Calculated properties

At the DFT-PBEsol level, YScSn (space group P4/nmm) shows an average volume per atom of 25.6 Å^3/atom.
Experimentally, GaP0.4Sb0.6 (alloy, zinc blende, F-43m) has a band gap of 1.04 eV (film, 300 K, spectroscopic ellipsometry). At the DFT-HSE06 level, ordered GaP<sub>0.4</sub>Sb<sub>0.6</sub> (space group I-4m2, No. 119) shows a calculated energy band gap of 0.84 eV.
At the r2SCAN+D3(BJ) level, MgZn<sub>2</sub>STe<sub>2</sub> (space group Imm2, No. 44) shows a calculated energy band gap of 1.65 eV.
According to HISS, Ru<sub>2</sub>Ga<sub>3</sub> (space group I4/mmm, No. 139) has a calculated energy band gap of 0.00 eV.
According to DFT-PBEsol, LaRuAsO (space group P4/nmm) has a phonon contribution to the basal-plane electrical resistivity at room temperature of 18.52 μΩ cm, an e-ph resistivity at room temperature (I ∥ c) of 2135 μΩ cm, an electron-phonon coupling strength λ of 0.175 and an electronic mean free path ℓ at room temperature of 13.35 nm.
At the DFT-PBEsol level, LaGa<sub>3</sub>Al (space group I4mm, No. 107) shows an average volume per atom of 20.2 Å^3/atom.
At the DFT-HSE06 level, Cd<sub>6</sub>TeS<sub>4</sub>Se (space group Cm, No. 8) shows a calculated energy band gap of 1.87 eV.
According to DFT-r2SCAN, GaAlBP<sub>3</sub> (space group P3m1, No. 156) has an average volume per atom of 17.5 Å^3/atom.